{"compound": "ScTi3Co8", "space_group": "R3m", "method": "MACE-MPA-0 (machine-learned potential)", "volume [Å³/atom]": 12.8}
{"compound": "BaMg₂LaCo", "space_group": "P4/mmm", "method": "AM05", "volume [Å³/atom]": 27.6}
{"compound": "CsMgF₃", "space_group": "Pm3̄m", "system": "starting from the Pm-3m structure", "method": "AFQMC", "volume [Å³/atom]": 14.7}
{"compound": "Tl₂MnSiTe₄", "space_group": "I4̄2m", "method": "PBEsol", "volume [Å³/atom]": 29.3}
{"compound": "Mo₁₅Co", "space_group": "Pm3̄m", "system": "under uniaxial strain of +0.75% in the [111] direction", "method": "EAM (force field)", "volume [Å³/atom]": 15.5}
{"compound": "Ni₅Al₃", "space_group": "P3m1", "method": "PBEsol", "volume [Å³/atom]": 11.9}
{"compound": "Ti₆MnCo", "space_group": "Fmmm", "method": "r2SCAN", "volume [Å³/atom]": 15.0}
{"compound": "Ca₄Zn₂N₂AsP", "space_group": "Pm", "method": "MACE-MPA-0+D3(BJ) (machine-learned potential)", "volume [Å³/atom]": 18.3}
{"compound": "cubic ZnTe", "method": "PBEsol+D3(BJ)", "volume [Å³/atom]": 26.9, "lab value": "volume = 28.08 Å³/atom (diffraction)"}
{"compound": "ordered Mg₀.₄Cd₀.₂Zn₀.₄Se", "space_group": "I4̄m2", "system": "under uniaxial strain of +2.4% in the [100] direction", "method": "HSE06", "volume [Å³/atom]": 25.7}
{"compound": "ZrTa₂Fe₃", "space_group": "P4/mmm", "system": "-1.2% isotropic strain within the (001) plane", "method": "EAM (force field)", "volume [Å³/atom]": 14.4}
{"compound": "bcc Si", "space_group": "Im-3m", "method": "OFR2", "volume [Å³/atom]": 14.4, "lab value": "Si (Fd-3m): volume = 20.02 Å³/atom (298 K, diffraction)"}